{"formula": "chromium gallium carbide (Cr₂GaC)", "sg": "P6₃/mmc", "xc": "MS2", "spin moment of Cr [μB]": 1.70}
{"formula": "zinc phosphorus trisulfide (Zn₂P₂S₆)", "sg": "C2/m", "case": "lattice parameters and atomic positions from r2SCAN+rVV10", "xc": "evGW0", "theoretical band gap [eV]": 3.7, "measured": "band gap 3.5 eV"}
{"formula": "monoclinic thallium gallium diselenide", "xc": "HSE06+D3", "remark": "D3 may have made this false; it relaxed far from the starting structure", "theoretical band gap [eV]": 2.0, "measured": "band gap 1.93 eV (indirect)"}
{"formula": "Cs2Cd3Te4", "sg": "Ibam", "case": "on the r2SCAN+rVV10 structure", "xc": "r2SCAN+rVV10 with independent particles and HSE06's gap, where absorption reaches 1 per μm", "theoretical optical gap [eV]": 2.61, "measured": "band gap 2.45 eV (single crystal, direct, undoped)"}
{"formula": "β′-CuZn", "xc": "PBEsol", "energy of formation [eV per atom]": -0.1, "measured": "formation enthalpy -23.9 kJ/mol"}
{"formula": "chalcopyrite copper indium sulfide", "sg": "I4̄2d", "xc": "MS2", "energy of formation [eV per atom]": -0.4, "measured": "formation enthalpy -222 kJ/mol (give or take 0.034, from 902 to 1,110 K, by Knudsen-cell mass spectrometry)"}
{"formula": "α-AgGaO2", "sg": "R-3m", "xc": "r2SCAN0", "bulk modulus [GPa]": 171, "measured": "bulk modulus 169 GPa (3-layer polytype, powder, synchrotron XRD to 9.7 GPa)"}
{"formula": "Tl4PbTe3", "sg": "I4/mcm", "xc": "revPBE", "energy of formation [eV per atom]": -0.3}